DFT results

## gold germanide (AuGe4) (space group P3_121)
DFT-LDA results
DOS near EF (about ±0.4 eV): 0.440 states/eV per atom

## mercury zinc selenide (HgZnSe2) (space group Cm)
HSE06 hybrid DFT results
calculated bandgap: 0.74 eV

## potassium ruthenium oxide (KRuO3) (space group P2_1/m)
AM05 results
magnetic moment per atom: 0.18 μB per atom

## Ru4Cu (space group I4/m)
r2SCAN meta-GGA results
DOS near EF (about ±0.2 eV): 1.219 states/eV per atom

## TeSe (space group F-43m)
HSE06 hybrid DFT results
DOS near EF (about ±0.2 eV): 0.807 states/eV per atom
mean Fermi velocity ⟨vF⟩: 5.727 10⁵ m/s

## tantalum diarsenide (space group C2/m), +2.25% shear deformation between [010] and [001]
r2SCAN meta-GGA results
calculated bandgap: 0.00 eV

## barium strontium oxide (Ba3SrO4) (space group Cmmm)
MACE-MPA-0 (machine-learned potential) results
V/N: 20.8 Å³/atom

## Ca2ScBiO6 (space group R-3)
TPSS results
formation energy from the elements: -2.50 eV atom⁻¹

## barium strontium oxide (BaSr3O3) (space group Imm2)
r2SCAN meta-GGA results
formation energy from the elements: -2.35 eV atom⁻¹

## CIN (space group R3m), at 2 GPa
r2SCAN+D3(BJ)-ATM+SOC results
conduction-band effective mass: 0.86 m_0

## intermetallic RhAu8 (space group I4/mmm)
r2SCAN meta-GGA results
lattice parameter along the a axis: 8.632 Å
lattice constant c: 4.136 Å
density ρ: 18.09 g/cm³
average nearest-neighbor distance ⟨dNN⟩: 2.842 Å
minimum first-shell coordination distance d_min of Rh: 2.853 Å
longest Rh bond length in the first coordination shell: 2.877 Å

## intermetallic Fe2MnNi (space group Fm-3m), fixed Fe2MnPt cell
PBEsol+DMFT results
calculated bandgap: 0.00 eV

## intermetallic RuCo5Al4 (space group P4/mmm), at 5 GPa
PBEsol+SOC results
calculated bandgap: 0.00 eV

## nickel niobium selenide (NiNb2Se6) (space group C2/m)
rVV10 results
V/N: 22.5 Å³/atom

## silicon dioxide (space group Cc), (001) in-plane biaxial strain of +1.5%, no out-of-plane cell relaxation
HSE06 hybrid DFT results
calculated bandgap: 7.33 eV
experiment: unstrained SiO2 (hexagonal, P3121): band gap = 8.9 eV (direct)

## intermetallic Fe2PtPd3Ir2 (space group Pmmm)
r2SCAN meta-GGA results
magnetic moment per atom: 1.17 μB per atom

## zinc-blende CdSe (space group F-43m)
HSE06+D3(BJ) results
calculated bandgap: 1.61 eV
experiment: band gap = 1.7 eV (sphalerite, 300 K, direct)

## rubidium silver copper hydride (RbAgCu2H4) (space group F-43m)
r2SCAN meta-GGA results
calculated lowest direct bandgap: 0.906 eV

## magnesium mercury sulfide (MgHgS2) (space group C2/c)
DFT (PBEsol) results
density ρ: 5.653 g/cm³
average nearest-neighbor distance ⟨dNN⟩: 2.398 Å
lattice parameter along the a axis: 6.642 Å
lattice parameter b: 3.948 Å
lattice constant c: 12.96 Å
β (conventional cell): 92.25 degrees

## CaMg2BN3 (space group I4/mmm)
DFT (PBEsol) results
elastic-constant Debye temperature TD: 556.7 K

## Zn5Hg2Se7 (space group R3m)
PBEsol+D3 results
remark: doubtful: it includes the strain energy of another functional's geometry
formation energy from the elements: -0.43 eV atom⁻¹

## In4GaB2P7 (space group Imm2)
mTASK results
threshold energy for strong absorption (10 per micrometer): 2.941 eV
R(589 nm): 28.13 %
refractive index at a wavelength of 589 nm: 3.256
imaginary refractive index (589 nm): 0.088
refractive index at a wavelength of 193 nm: 2.263
imaginary refractive index (193 nm): 2.788

## sulfuric anhydride (space group P2_1/c), uniaxial strain ∥ [001]: +1%
SevenNet-0+D3(BJ) (machine-learned potential) results
V/N: 13.6 Å³/atom
experiment: unstrained SO3 (P21/c): volume = 13.78 Å³/atom (diffraction)

## C3I3Sb3 (space group R-3c), at 3 GPa
rVV10 results
conduction-band effective mass: 0.51 m_0

## C40 niobium disilicide
r2SCAN+rVV10 results
DOS near EF (about ±0.2 eV): 0.351 states/eV per atom

## MnFeCo3PtNi2 (space group P2/m)
DFT (PBEsol) results
magnetic moment per atom: 1.47 μB per atom

## indium tin antimonide (InSnSb) (space group P6_3mc)
MACE-MPA-0 (machine-learned potential) results
frequency of the lowest Γ-point optical mode (negative values denote imaginary frequencies): 38.03 cm-1

## ZrMnGaC (space group P-6m2)
DFT (PBEsol) results
formation energy from the elements: -0.40 eV atom⁻¹

## BC2V6 (space group R-3)
PBEsol+DMFT results
maximum PM-phase persistent d-shell moment: 0.120 Bohr magnetons
largest instantaneous d-shell magnetic moment: 1.775 Bohr magnetons
mass enhancement m*/m: 1.187

## Fe5Ga (space group P4/mmm), on the lattice of Fe5Si
DFT-LDA results
DOS near EF (about ±0.2 eV): 0.946 states/eV per atom
spin polarisation in the vicinity of the Fermi level: -10.62 %
max. atomic spin moment ms: 2.377 Bohr magnetons

## Y2Ag4In3 (space group P-3m1)
r2SCAN meta-GGA results
density ρ: 8.142 g/cm³
average nearest-neighbor distance ⟨dNN⟩: 2.952 Å
lattice parameter along the a axis: 4.929 Å
lattice constant c: 9.245 Å
d_avg (Ag site to first-shell neighbours): 3.101 Å

## Cu2InAlO4 (space group P2/m), at 1.5 GPa
DFT (PBEsol) results
lattice parameter along the a axis: 5.388 Å
lattice parameter b: 3.046 Å
lattice constant c: 5.960 Å
density ρ: 5.939 g/cm³
average nearest-neighbor distance ⟨dNN⟩: 1.879 Å
minimum first-shell coordination distance d_min of O: 1.826 Å